Mo6Co7 in R-3m, -0.8% biaxial strain in the (0001) plane / SevenNet-l3i5 (machine-learned potential) / energy difference ΔE with respect to the unstrained lattice 2.580 meV atom⁻¹ / half-trace of the in-plane stress tensor (compression negative) -4.050 GPa
MnCoNi in #156, +3% biaxial strain parallel to (0001) / DFT (PBEsol) / electronic DOS in a window of about ±0.2 eV centered on the Fermi energy 1.503 states/eV per atom / average Fermi velocity 2.554 10⁵ m/s / spin polarization near the Fermi level 4.32 % / maximum site-projected spin moment 0.945 μB / half-trace of the in-plane stress tensor (compression negative) 14.83 GPa
Fe2AlB2 in #65, +1.6% biaxial strain parallel to (001) / DFT (PBE) / cell volume per atom 9.3 A^3/atom [experiment: unstrained Fe2AlB2 (Cmmm): volume = 9.28 Å³/atom (diffraction)]
zinc-blende gallium(III) antimonide in #216 / LDA (VWN) / calculated electronic band gap 0.00 eV [experiment: band gap = 0.81 eV (zinc blende, 0 K, temperature-dependent photoluminescence)]
Mn2HgGe in Pmmm / DFT (PBE) / lowest zone-center optical phonon frequency (negative if imaginary) 61.29 cm-1
W4S3Se5 in #156, 30% unlike-species pairs, P3m1 ordering / DFT-LDA (remark: doubtful: it includes the strain energy of another functional's geometry) / formation enthalpy -0.76 eV per atom
NaCoZr2F11 in #12 / DFT (PBEsol) / lattice constant a 9.087 Å / lattice constant b 6.713 Å / lattice parameter c 7.753 Å / density ρ 3.704 g/cm^3 / ⟨dNN⟩ 2.035 Å / ∠(a, c) of the conventional cell 116.2 ° [experiment: a = 9.037, b = 6.7, c = 7.725 Å (diffraction, on the paper's own axes)]
CdHgZnTe3 in #44 / SevenNet-l3i5 (machine-learned potential) / G_VRH 14.07 GPa / Hill Young's modulus EH 37.46 GPa / Poisson's ratio from the Hill-averaged bulk and shear moduli 0.331 / longitudinal wave velocity of the polycrystalline aggregate 3.006 km/s / polycrystalline transverse sound velocity 1.511 km/s / θD from elastic constants 155.5 K
Sr2ZrSnO6 in #87, -1.6% biaxial strain parallel to (100) / DFT (PBEsol) / cell volume per atom 13.2 A^3/atom
V4S3Se2Te3 in #156, lattice fixed to that of Mo4S3Se2Te3 / PBE+D3(BJ) / electronic DOS in a window of about ±0.4 eV centered on the Fermi energy 0.608 states/eV per atom / spin polarization near the Fermi level -25.59 % / maximum site-projected spin moment 0.878 μB
BiRuLa2O6 in #146, external pressure of 2.5 GPa / HSE06 hybrid DFT / magnetic moment per atom 0.10 μB/atom
NaCuTa2O6 in R3, at 2 GPa / DFT (PBE) (remark: doubtful) / direction-averaged hole mass mh (harmonic mean) 3.779 mₑ
Mn2PtZn in #123 / SevenNet-l3i5 (machine-learned potential) / bulk modulus 108 GPa
WSb2 in Pnnm / DFT (PBE) / electronic DOS in a window of about ±0.2 eV centered on the Fermi energy 0.781 states/eV per atom
Ba2ZrTiO6 in Pmm2, -2.25% biaxial strain in the (001) plane / DFT (PBE) / lattice constant a 4.054 Å / lattice constant b 8.012 Å / lattice parameter c 4.346 Å / density ρ 5.995 g/cm^3 / ⟨dNN⟩ 2.129 Å / shortest bond length from O to its first coordination sphere 1.809 Å
LaIrGe3 in I4mm / DFT (PBEsol) / electronic DOS in a window of about ±0.2 eV centered on the Fermi energy 0.293 states/eV per atom / intraband plasma frequency ωp (isotropic average) 3.731 eV / in-plane Drude plasma frequency 3.571 eV / free-carrier plasma energy in the c direction 4.032 eV / orientationally averaged ρλ figure of merit 21.58 10⁻¹⁶ Ω m² / basal-plane ρλ 24.19 10⁻¹⁶ Ω m²
Zr3BiN in Cmcm / optB88-vdW / calculated electronic band gap 0.00 eV
W2ReO9 in #65 / DFT (PBE) / density ρ 6.326 g/cm^3 / ⟨dNN⟩ 1.905 Å / lattice constant a 7.463 Å / lattice constant b 12.85 Å / lattice parameter c 3.820 Å / mean distance between the rhenium site and the 6 closest atoms 1.900 Å
SrCaO2 in #187, uniaxial strain ε = -1% along [1-100] / PBE0@PBE / calculated electronic band gap 5.68 eV
NaMgGaO3 in C2/c / r2SCAN meta-GGA / calculated minimum vertical band gap 3.075 eV
Pb2CO2 in #119 / MACE-MPA-0+D3(BJ) (machine-learned potential) (remark: without LO-TO splitting) / ω_max(Γ) 512 cm-1
MgCdMnO3 in P3m1 / DFT (PBEsol) / cell volume per atom 13.7 A^3/atom
WMoS4 in #12 / PBE+rVV10L / calculated electronic band gap 0.81 eV [experiment: WMoS4 (alloy, P63/mmc): band gap = 1.4 eV (photoluminescence at ambient conditions)]
VAlO3 in R-3, -4.5% biaxial strain in the (0001) plane, other dimensions held / DFT (PBEsol) / electronic DOS in a window of about ±0.2 eV centered on the Fermi energy 0.330 states/eV per atom / spin polarization near the Fermi level -90.39 % / maximum site-projected spin moment 0.683 μB / energy difference ΔE with respect to the unstrained lattice 50.43 meV atom⁻¹ / half-trace of the in-plane stress tensor (compression negative) -21.93 GPa
Hf3VS8 in #164, -1% biaxial strain parallel to (0001) / rVV10 / magnetic moment per atom 0.08 μB/atom
In3GaTeSe3 in #6, -2.25% biaxial strain parallel to (001) / DFT-LDA / direction-averaged hole mass mh (harmonic mean) 0.174 mₑ
Zr2Ni2ZnGe in #38, uniaxial strain ε = -1% along [010] / DFT (PBE) / longest Zr bond length in the first coordination shell 3.339 Å / average strain perpendicular to the loading direction 0.272 %
MoP in P-6m2, -1% biaxial strain in the (10-10) plane / r2SCAN meta-GGA / electronic DOS in a window of about ±0.2 eV centered on the Fermi energy 0.374 states/eV per atom / average Fermi velocity 6.400 10⁵ m/s / energy difference ΔE with respect to the unstrained lattice 4.621 meV atom⁻¹ / half-trace of the in-plane stress tensor (compression negative) -4.992 GPa
Ba2ZrTaO6 in #123 / DFT-LDA / electronic DOS in a window of about ±0.2 eV centered on the Fermi energy 0.216 states/eV per atom
Pb6C5Ge in #157 / MACE-MPA-0 (machine-learned potential) (remark: without LO-TO splitting) / ω_max(Γ) 403 cm-1
cubic tantalum(III) nitride / DFT (PBEsol) / electronic DOS in a window of about ±0.2 eV centered on the Fermi energy 0.405 states/eV per atom / average Fermi velocity 9.904 10⁵ m/s
Ga2AlN3 in C2/m / r2SCAN meta-GGA / formation enthalpy -0.58 eV per atom